TiNbCu3Al3 (P4mm) / BEEF-vdW / calculated energy gap 0.00 eV
Mo2VN3 (Amm2) / SevenNet-0 (machine-learned potential) / enthalpy of formation -0.61 eV/atom
YSc2InN4 (Cmmm), biaxial ε_∥ = +0.5%, (001) plane / PET-OMAD-S (machine-learned potential) / lowest Γ-point phonon frequency excluding acoustic modes (imaginary reported as negative) 118.2 cm⁻¹
La3Al (Pm-3m) / PBEsol (remark: without LO-TO splitting) / highest phonon wavenumber at q = 0 (without LO–TO splitting) 157 cm⁻¹
Nb2Mo2CN2 (Imm2) / LDA / V/N 11.3 Å3/atom
SrZrO3 (R-3) / r2SCAN (remark: doubtful: two programs disagree under PBEsol) / κ_L along the c axis at room temperature 6.282 W/(m·K); vs experiment: SrZrO3 (Pnma): thermal conductivity = 0.0226 W/(cm K), or 2.26 W/(m K) (ceramic, 298.2 K, 88% dense)
LaCuO2 (P63/mmc), biaxial ε_∥ = +0.5%, (0001) plane / r2SCAN (remark: without LO-TO splitting) / highest phonon wavenumber at q = 0 (without LO–TO splitting) 714 cm⁻¹; vs experiment: unstrained LaCuO2 (3-layer polytype, R-3m): highest zone-centre phonon = 652 cm⁻¹ (powder, Raman)
Mg2HgZn2Te5 (R3m), under 2 GPa / MN12-SX / calculated lowest direct bandgap 1.550 eV
Bi2ScAlO6 (R3), biaxially strained by +1.5% in the (0001) plane, cell otherwise fixed / HSE06 / calculated lowest direct bandgap 4.209 eV
P2S3 (P-1), at the lattice parameters of As2S3 / r2SCAN+D3(BJ) / maximum zone-centre vibrational frequency of the computational cell 485.7 cm⁻¹
HfTaPtSe6 (P3m1) / PBEsol / calculated energy gap 0.00 eV
ScIr2In (Fm-3m) / TM / V/N 16.4 Å3/atom
SrZnCdF6 (P312), biaxial ε_∥ = -1%, (0001) plane / PBEsol / calculated energy gap 4.17 eV
V6In2N (Fm-3m) / PBEsol+DMFT / calculated energy gap 0.00 eV
FrCsAt2 (P4/mmm) / PBEsol / static ε_r 8.2
Fe7Al2 (P-3m1), biaxial ε_∥ = +1.2%, (0001) plane / r2SCAN / lowest Γ-point phonon frequency excluding acoustic modes (imaginary reported as negative) 109.6 cm⁻¹
BaSrHf3Se8 (Cm) / r2SCAN / lowest Γ-point phonon frequency excluding acoustic modes (imaginary reported as negative) 50.09 cm⁻¹
BeZn3O4 (P-4m2) / PBEsol (remark: doubtful) / ε_∞ (isotropic average) 4.499 / orientationally averaged refractive index in the long-wavelength limit 2.121
Tl4AsBi3 (P-43m) / SevenNet-0 (machine-learned potential) / bulk modulus B_0 36 GPa
RuNi2Ge4 (R-3m) / r2SCAN / theoretical density 8.084 g/cm³ / mean nearest-neighbour distance 2.426 Å / lattice constant a 3.724 Å / c 26.11 Å / average nearest-neighbor distance at the 8-coordinate Ru site 2.544 Å
Mg2GeSe4 (Fd-3m) / SevenNet-0+D3(BJ) (machine-learned potential) / lowest Γ-point phonon frequency excluding acoustic modes (imaginary reported as negative) 61.13 cm⁻¹
LuMgPO (R-3m) / PBEsol / calculated energy gap 1.71 eV
CsCl-type CoFe, biaxial ε_∥ = -3%, (111) plane / mTASK / calculated energy gap 0.00 eV; vs experiment: unstrained CoFe (phase not stated): band gap = 0 eV (metallic, no gap)
Mg2SbH (P4/nmm) / TASK (remark: doubtful: the gap is so narrow that the bands may be crossed or inverted) / calculated energy gap 0.12 eV